Simulation summary

TiMo [Cmmm] was studied in optB88-vdW, where its bulk modulus equals 180 GPa.
Within DFT (LDA), ZrAl5C6 [C2/m] (+1.5% shear strain between [010] and [001]) is found to have a DOS near EF (about ±0.4 eV) of 0.523 states/eV per atom.
Within MACE-MPA-0 (machine-learned potential), TaNbO5 [Cm] is found to have a cell volume per atom of 19.2 Å3/atom.
Within TASK, hexagonal SrIn₂SbP [P6₃mc] (+0.5% strain applied along the [0001] axis) is found to have a calculated band gap of 0.58 eV.
Within MACE-MPA-0 (machine-learned potential), orthorhombic SrTiO₃ [Imma] is found to have a cell volume per atom of 12.2 Å3/atom. Measurements on SrTiO3 (Pm-3m) find a volume of 11.85 Å³/atom (diffraction).
Within DFT (LDA), orthorhombic KBiTi₂O₆ [Pmm2] (remark: doubtful) is found to have an orientationally averaged effective hole mass (harmonic average) of 1.469 m0.
Within SevenNet-0 (machine-learned potential), zinc-blende Si₀.₅Ge₀.₅ [F4̄3m] is found to have a bulk modulus of 77 GPa.
tetragonal NbP [I4₁md] (ε_biax = -0.8% in the (001) plane) was studied in DFT (PBE), where its strain energy equals 2.345 meV atom⁻¹ and its mean in-plane stress (negative in compression) equals -2.962 GPa.
SnGeSi2N4 [I-4] was studied in DFT (PBEsol), where its cell volume per atom equals 12.5 Å3/atom.
Within DFT (PBE), rhombohedral Zn₃Ga₂O₆ [R3m] (ε_biax = +2% in the (0001) plane) is found to have an a of 3.304 Å, a unit-cell parameter c of 41.48 Å, a mass density of 5.483 g cm⁻³, a mean NN distance of 1.995 Å, a shortest Ga nearest-neighbour distance of 1.908 Å and a first-shell Ga bond distance (max.) of 2.129 Å.
Within DFT (PBEsol), tetragonal ordered Sc₀.₅In₀.₅Co₃N [P4/mmm] (ε_biax = -3% in the (001) plane) is found to have a DOS near EF (about ±0.2 eV) of 0.744 states/eV per atom, a spin polarisation near the Fermi level of -17.53 %, a highest spin moment of any atom of 0.807 μ_B, a strain energy of 26.82 meV atom⁻¹ and a mean in-plane stress (negative in compression) of -13.37 GPa.
Y2PbSnO6 [R-3] was studied in DFT (LDA), where its formation energy per atom equals -2.65 eV per atom.